TaMo6 (R-3m), (0001) surface, 6.4 Å film by DFT-r2SCAN -> work function 3.87 eV
MgCd2Cl6, neutral Cl vacancy defect (v(Cl)) (next to 3 Cd) in a sheet, cell size N_atoms = 27 by DFT (LDA) (remark: doubtful) -> electron affinity (EA) 5.36 eV
ordered Sc1.5Al0.5N (P63/mmc, hexagonal) by DFT-PBEsol -> electronic density of states near the Fermi level (within about 0.4 eV) 0.385 states/eV per atom
MgCuAs (P3m1), (11-20) surface, 4.1 Å film by r²SCAN+D3(BJ) -> theoretical electronic band gap 0.88 eV
cubic strontium titanate (Pm-3m, cubic) by MACE-MPA-0+D3(BJ) (machine-learned potential) -> VRH shear modulus G 113.3 GPa, VRH Young's modulus 281.0 GPa, C11 332.6 GPa, C12 103.6 GPa, C44 112.6 GPa, VRH Poisson's ratio 0.240; vs measured: shear modulus 116.8 GPa, Young's modulus 267 GPa, C11 316 GPa (cubic, single crystal, 298 K, adiabatic), C12 103 GPa (cubic perovskite, 298 K), C44 121.5 GPa (single crystal, 300 K), Poisson's ratio 0.23
Ti3CN2(1 0 0) surface (P4/nmm, tetragonal), film 9.0 angstroms in thickness by DFT-HSE06 -> electronic density of states near the Fermi level (within about 0.2 eV) 0.297 states/eV per atom
ordered ZnS0.2Se0.4Te0.4 (Cm, monoclinic) by Stillinger-Weber (force field) -> mean atomic volume 24.5 Å³/atom
Pd3ZnIn2(1 0 1) surface (P4/mmm, tetragonal), film 12.0 angstroms in thickness by PET-MAD-S 1.6 (machine-learned potential) -> surface formation energy 1.28 J/m2
W3CrCN3 (P3m1, trigonal), neutral H interstitial defect (H(i)), 32-atom host supercell, chemical potentials taken from the elemental phases by DFT-PBEsol -> ΔEf 0.90 eV
LuPdAl (P-62m, hexagonal) by DFT-HSE06 -> theoretical electronic band gap 0.00 eV
Y2FeC2(0 0 1) surface (C2/m, monoclinic), film 16.9 angstroms in thickness by DFT-PBEsol -> work function 2.44 eV
Sc2HfGa (P4/mmm, tetragonal) by MS-PBEl (remark: doubtful) -> ⟨vF⟩ 2.934 10⁵ m/s